Computed values

FeMgIn₃ [Pm-3m]; PET-OMat-S (machine-learned potential) (remark: not the ground state); formation energy 0.21 eV/atom
WPt6Ga [P4/mmm]; PBEsol; formation energy -0.34 eV/atom
HfTi₂N [Cmmm]; HSE06 (remark: doubtful: it includes the strain energy of another functional's geometry); formation energy -1.12 eV/atom
Mo4Ir [I4/m]; MS1; formation energy 0.07 eV/atom
Zr₃PdNiCuAl₃ [P-6]; r2SCAN; formation energy -0.66 eV/atom
TaNb₂Si₆ [I2₁2₁2₁], I212121 configuration, 33% heteroatomic pairs; r²SCAN+rVV10; formation energy -0.54 eV/atom
Pt₃Mg [I4/mmm]; PBEsol; formation energy -0.47 eV/atom [measured: Pt3Mg (Pm-3m): formation enthalpy -178 kJ/mol (powder, 298 K, solution calorimetry in tin)]
Zr3Sn2S3Se7 [P3m1]; r²SCAN+rVV10; formation energy -1.20 eV/atom
V₄MnIr₅ [P4/mmm]; LDA (remark: doubtful: it includes the strain energy of another functional's geometry); formation energy -0.41 eV/atom
Hf₃ZrSe₇Te [P3m1]; TM (remark: doubtful: it includes the strain energy of another functional's geometry); formation energy -1.32 eV/atom
Ti2Ta2Ru2Co3Ni3 [P1]; PBEsol; formation energy -0.28 eV/atom
HfTaGe [P4/nmm]; RPA@r²SCAN; formation energy -0.58 eV/atom
Al₃B₄N₅As₂ [Imm2]; AM05 (remark: doubtful: it includes the strain energy of another functional's geometry); formation energy -0.64 eV/atom
Cd4HgZnTe6 [P3m1]; PBEsol; formation energy -0.33 eV/atom
CoRh [Pnma]; r2SCAN; formation energy 0.00 eV/atom
MgScZn [P4/nmm]; PET-OMat-S (machine-learned potential); formation energy -0.17 eV/atom